Simulation summary

Calculations on CrMo3CN3 (space group Pm, #6) (at 3 GPa) with PET-MAD-S 1.6 (machine-learned potential) yield an atomic volume of 9.6 A^3/atom.
Calculations on GaSc2Y3N6 (space group P3m1, #156) with DFT (r2SCAN) yield an atomic volume of 12.7 A^3/atom.
With PBE+D3(BJ), we obtain for V2ZrHfS8 (space group P2/m, #10) (no spin) an atomic volume of 18.5 A^3/atom.
Calculations on hafnium mononitride (space group P63/mmc, #194) (at 10 GPa) with PET-OMAD-S (machine-learned potential) yield an atomic volume of 10.9 A^3/atom. As measured, HfN (Fm-3m) at ambient pressure has a volume of 11.53 Å³/atom (diffraction).
Calculations on TaNiGa2 (space group I4/mmm) with SCAN yield an atomic volume of 14.3 A^3/atom.
Calculations on VWRu2O8 (space group Cmmm, #65) with WC yield an atomic volume of 10.4 A^3/atom.
With DFT-PBEsol, we obtain for Mg2Ag2CS (space group P4mm, #99) an atomic volume of 17.4 A^3/atom.
Calculations on ordered In0.5Al1.5O3 (space group Cm, #8) (-1.6% biaxial strain in the (001) plane) with DFT-PBEsol yield an atomic volume of 9.8 A^3/atom.
With PET-OMat-S (machine-learned potential), we obtain for GeSn5 (space group P3m1) an atomic volume of 34.6 A^3/atom.
With MACE-MPA-0 (machine-learned potential), we obtain for RuBiO3 (space group R3c, #161) an atomic volume of 12.8 A^3/atom.
With MACE-MPA-0 (machine-learned potential), we obtain for Ga2LiAu (space group Fm-3m, #225) an atomic volume of 16.5 A^3/atom.
With SevenNet-0 (machine-learned potential), we obtain for Ni2Co4Hf3Si6 (space group F222, #22) an atomic volume of 13.5 A^3/atom.
With PET-OMAD-S (machine-learned potential), we obtain for GeSi9 (space group R3m) (-1.6% uniaxial strain along [0001]) an atomic volume of 20.1 A^3/atom.
With DFT-PBE, we obtain for GaZnLa (space group P-6m2, #187) an atomic volume of 23.5 A^3/atom.
Calculations on Ga4NAs3 (space group R3m, #160) with GFN1-xTB (tight binding) yield an atomic volume of 21.1 A^3/atom.
Calculations on beta-disodium disulfide with DFT (r2SCAN) yield an atomic volume of 21.8 A^3/atom. Measurements on NaS (R-3m) find a volume of 26.23 Å³/atom (diffraction).